Calculated properties

MoZrS<sub>4</sub> (Pmma, orthorhombic), 2D sheet, 1-layer slab
functional: r2SCAN+rVV10
IP: 6.32 eV

GeTiO<sub>3</sub>, substitutional Sb impurity at the Ge site (SbGe) in a sheet, Sb doping level: 16.7%
functional: GGA-PBEsol
remark: doubtful
IP: 3.68 eV

Cd<sub>2</sub>SSe(11-20) surface (P3m1, trigonal), 4.3 Å thick
functional: GGA-PBE
IP: 6.01 eV

RbNaF2 (P4/mmm), (110) surface, 10.6 Å film
functional: HSE06@PBE
IP: 7.20 eV

hexagonal La<sub>2</sub>O<sub>2</sub>S(10-11) surface, 6.2 Å thick
functional: GGA-PBEsol
IP: 4.86 eV

AlBN2 (P3m1), (11-20) surface, 12.8 Å film
functional: GGA-PBE
IP: 4.44 eV

GaIn<sub>4</sub>P<sub>5</sub>(11-20) surface (R3m, rhombohedral), 4.1 Å thick
functional: r2SCAN+D3(BJ)-ATM
IP: 5.66 eV

BiSbS<sub>3</sub> (R3m, rhombohedral), 2D sheet, 2 monolayers
functional: HSE06@PBE
remark: doubtful
IP: 6.09 eV

BiLaS<sub>3</sub>(11-20) surface (P3m1, trigonal), 6.9 Å thick
functional: LAK
IP: 5.37 eV

Al<sub>4</sub>GaAs<sub>5</sub>(100) surface (Imm2, orthorhombic), 8.0 Å thick
functional: HSE06@PBE
IP: 5.69 eV

GaInSe<sub>2</sub> (R3m, rhombohedral), 2D sheet, 1-layer slab
functional: HSE
remark: doubtful
IP: 6.56 eV

Hg<sub>2</sub>MgTe<sub>3</sub>(100) surface (I-4m2, tetragonal), 4.6 Å thick
functional: GGA-PBEsol
IP: 5.29 eV

SrBaO<sub>2</sub>, slab model of the (11-20) surface, slab thickness ca. 8 Å, Miller indices {110} referred to the underlying cubic lattice
functional: HSE06@PBE
IP: 4.10 eV

CdSe, slab model of the (10-10) surface, roughly 15 angstroms thick
functional: GGA-PBE
IP: 5.65 eV

InGaS2, Cd substituting for Ga in a sheet, 1 in 9
functional: HSE06@PBE
remark: doubtful
IP: 6.57 eV

cubic GaP(110) surface, 3.8 Å thick
functional: r²SCAN
IP: 5.85 eV
experimental value: ionisation energy 6.01 eV ((110) face)